Computed values

Formula	Space group	experimental value	Theory	Remark	Volume [Å³/atom]
monoclinic ordered Sn0.4Ge0.6S0.2Se0.8	Cm	-	r2SCAN meta-GGA	-	25.0
L10 PdMn	P4/mmm	volume 14.84 Å³/atom (diffraction)	DFT (PBEsol)	not the ground state	14.4